1. BAs [R-3m], on the lattice of BP: OFR2 calculated smallest valence-to-conduction band gap at the same k-point 2.486 eV; vs experiment: unstrained BAs (zinc blende, F-43m): smallest direct gap 4.12 eV (300 K, spectroscopic ellipsometry)
2. hexagonal Be3N2: AK13 calculated smallest valence-to-conduction band gap at the same k-point 5.917 eV; vs experiment: Be3N2 (Ia-3): band gap 3.8 eV (film, ellipsometry)